According to PBEsol, monoclinic GaAlInN3 (space group Cc, no. 9) has a static relative permittivity of 10.9.
According to PBEsol, rhombohedral Au3PS3 (space group R3c, no. 161) has a static relative permittivity of 11.1.
At the PBEsol level, monoclinic ordered Sn0.25Si0.75O2 (space group C2, no. 5) shows a static relative permittivity of 4.8.
At the PBEsol level, rhombohedral In2AlScO6 (space group R3, no. 146) shows a static relative permittivity of 14.9.
At the PBE level, HfZrTi2O8 (space group P2) shows a static relative permittivity of 37.4.
At the PBEsol level, β-aluminum hydride shows a static relative permittivity of 7.7.
According to PBE, rhombohedral YAlO3 (yttrium orthoaluminate) (space group R32, no. 155) has a static relative permittivity of 18.9. In the lab, YAlO3 (orthorhombic, Pnma) shows a static permittivity of 16 (at 1 MHz).
At the PBEsol level, RbKTc2O8 (space group I-4) shows a static relative permittivity of 5.8.
At the r²SCAN+D3(BJ) level, cubic AgCl (silver chloride) (space group F-43m, no. 216) shows a static relative permittivity of 5.9. As measured, AgCl (cerargyrite, Fm-3m) has a static permittivity of 12.3.
At the PBEsol level, orthorhombic ordered Mg0.75Zn0.25F2 (space group Immm, no. 71) shows a static relative permittivity of 5.9.
According to PBEsol, ZrSiN2O (space group Cc) has a static relative permittivity of 9.2.
According to r2SCAN, Ti2Pt2SiGe (space group P-4m2) (remark: doubtful) has a static relative permittivity of 22.0.
According to PBEsol, orthorhombic ZnMg3S3O (space group Amm2, no. 38) has a static relative permittivity of 14.2.
According to PBEsol, ilmenite-type cadmium titanate has a static relative permittivity of 21.6. Experimentally, CdTiO3 (R-3) has a static permittivity of 27 (powder, in the basal plane, infrared reflectance).
According to PBE, monoclinic ordered AlAs0.5P0.25Sb0.25 (space group Pm, no. 6) (remark: doubtful) has a static relative permittivity of 12.1.
At the PBE level, orthorhombic BiAgCs2 (space group Cmcm, no. 63) (remark: doubtful) shows a static relative permittivity of 13.4.
According to PBE, cubic ordered AlAs0.25P0.75 (space group P-43m, no. 215) has a static relative permittivity of 10.7.
At the PBE level, monoclinic ordered In0.5Al0.5P (space group Cm, no. 8) shows a static relative permittivity of 12.1.
According to PBE, tetragonal PtNa2H4 (space group I4/mmm, no. 139) has a static relative permittivity of 7.2.
At the PBEsol level, rock-salt sodium bromide (space group Fm-3m, no. 225) shows a static relative permittivity of 6.4. Experiment gives NaBr (Fm-3m) a static permittivity of 6.
At the PBEsol level, tetragonal MoMgPb2O6 (space group I4/m, no. 87) shows a static relative permittivity of 182.3.
According to PBE, K4AgAuBi2 (space group C2/m) (remark: doubtful) has a static relative permittivity of 16.1.
At the r2SCAN level, monoclinic Li3PSe3S (space group Cm, no. 8) shows a static relative permittivity of 7.3.
According to PBE, trigonal ordered Mg0.5Cd0.25Zn0.25S (space group P3m1, no. 156) has a static relative permittivity of 8.3.